Simulation summary

compound & symmetry & method & average volume per atom [Å^3/atom] & experiment \\
\hline
Ni6Cu3Sn2Sb & P-3m1 & r²SCAN & 13.0 & - \\
tetragonal SrO$_2$ (strontium oxide) & I4/mmm, No. 139 & r²SCAN & 13.9 & volume = 13.76 Å³/atom (diffraction) \\